Simulation summary

orthorhombic diiron carbide (Fe2C) [Pnnm, orthorhombic] (+1.5% (100) biaxial strain) was studied in SevenNet-l3i5 (machine-learned potential), where its volume equals 10 Å³/atom.

Within DFT-PBEsol, hexagonal YSbTe4 [P-6m2, hexagonal] (pressure: 4.5 GPa) is found to have a volume of 29 Å³/atom.

trigonal Ga4TeSe3 [P3m1, trigonal] (-2% (0001) biaxial strain) was studied in PET-MAD-S 1.6+D3(BJ) (machine-learned potential), where its volume equals 25 Å³/atom.

Within AM05, NiAl [R-3m] (started as C2/m) is found to have a volume of 12 Å³/atom. As measured, NiAl (Pm-3m) has a volume of 11.96 Å³/atom (diffraction).

hexagonal sodium niobium selenide (NaNbSe2) [P6_3/mmc, hexagonal] (+2.4% (0001) biaxial strain) was studied in DFT-PBEsol, where its volume equals 21 Å³/atom. Experiment gives unstrained NaNbSe2 (P63/mmc) a volume of 20.10 Å³/atom (diffraction).

trigonal InAl2Sb2As [P3m1, trigonal] (pressure: 6 GPa) was studied in DFT (r2SCAN), where its volume equals 27 Å³/atom.

rhombohedral lead cadmium telluride (PbCdTe2) [R-3m, rhombohedral] was studied in PET-MAD-S 1.6 (machine-learned potential), where its volume equals 31 Å³/atom.

cubic CSi7 [P-43m, cubic] was studied in DFT-PBEsol, where its volume equals 17 Å³/atom.

In3GaP4 [R3m] was studied in PET-OMAD-S (machine-learned potential), where its volume equals 24 Å³/atom.

orthorhombic Ag-Cu-Sn-Bi compound Ag3Cu3SnBi [Pmm2, orthorhombic] was studied in DFT-PBEsol, where its volume equals 17 Å³/atom.

Within MACE-MPA-0 (machine-learned potential), monoclinic magnesium cadmium zinc oxide (MgCdZn2O4) [Pm, monoclinic] (uniaxial strain ∥ [001]: +2%) is found to have a volume of 13 Å³/atom.

tetragonal copper scandium gallium carbide (CuScGaC2) [P-4m2, tetragonal] was studied in SevenNet-0 (machine-learned potential), where its volume equals 13 Å³/atom.

Within DFT-PBE, fluorite TiO2 [Fm-3m] is found to have a volume of 9 Å³/atom. Experiment gives TiO2 (P42/mnm) a volume of 10.41 Å³/atom (diffraction).

cubic hafnium silicate (HfSiO4) [F-43m, cubic] was studied in DFT-PBEsol (remark: doubtful), where its volume equals 23 Å³/atom. As measured, HfSiO4 (I41/amd) has a volume of 10.73 Å³/atom (diffraction).

monoclinic In3B4N7 [Cm, monoclinic] (pressure: 2 GPa) was studied in r2SCAN+rVV10, where its volume equals 12 Å³/atom.

ZrSi3O8 [P3m1] was studied in rigid-ion Morse (force field), where its volume equals 20 Å³/atom.

Within PET-OMat-S (machine-learned potential), D0a Cu3Al (-3% (001) biaxial strain) is found to have a volume of 12 Å³/atom.

Within vdW-DF-cx, hexagonal ruthenium (Ru) [P6_3/mmc, hexagonal] is found to have a volume of 14 Å³/atom.

ZnSnO2 [I4mm] was studied in DFT (r2SCAN), where its volume equals 16 Å³/atom.

Within DFT-PBE, tetragonal Pb4C3Ge [P-4m2, tetragonal] (pressure: 4 GPa) is found to have a volume of 21 Å³/atom.

Within DFT-PBEsol, monoclinic barium lead vanadium sulfide (Ba3Pb3V4S16) [C2/m, monoclinic] is found to have a volume of 25 Å³/atom.

Within DFT-PBEsol, monoclinic Ni2GeSi [P2_1/m, monoclinic] (+2% (001) biaxial strain) is found to have a volume of 13 Å³/atom.

Within DFT (r2SCAN), monoclinic PtNi3GeSi3 [Pm, monoclinic] (uniaxial strain ∥ [100]: +3%) is found to have a volume of 13 Å³/atom.

Mo3TaS6Se2 [P3m1] was studied in PBE+D3(BJ), where its volume equals 18 Å³/atom.

orthorhombic W-Mo compound W5Mo [Cmmm, orthorhombic] (uniaxial strain ∥ [100]: -3%) was studied in DFT-PBE, where its volume equals 16 Å³/atom.

rhombohedral tantalum titanium carbide (TaTi4C5) [R-3m, rhombohedral] (-0.75% (0001) biaxial strain) was studied in PET-MAD-S 1.6 (machine-learned potential), where its volume equals 10 Å³/atom.

Zr2AlC MAX phase [P6_3/mmc, hexagonal] was studied in DFT-PBEsol, where its volume equals 17 Å³/atom.

tetragonal TiHfCN [P4/mmm, tetragonal] (uniaxial strain ∥ [001]: +0.8%) was studied in PET-OMAD-S (machine-learned potential), where its volume equals 11 Å³/atom.

Within DFT-PBE, trigonal manganese zinc telluride (MnZn5Te6) [P3m1, trigonal] is found to have a volume of 30 Å³/atom.

PbAs2S4 [Pnma] (at 1.5 GPa) was studied in PET-MAD-S 1.6 (machine-learned potential), where its volume equals 22 Å³/atom. When PbAs2S4 (Pnma) at ambient pressure is measured, the volume is 23.16 Å³/atom (diffraction).

Within r2SCAN+rVV10, trigonal HfSSe [P3m1, trigonal] is found to have a volume of 24 Å³/atom.

tetragonal Na-Zn compound Na2Zn [I4/mcm, tetragonal] was studied in MACE-MPA-0 (machine-learned potential) (remark: doubtful: it relaxed to a cell whose proportions differ from the given one's by over 8%), where its volume equals 27 Å³/atom.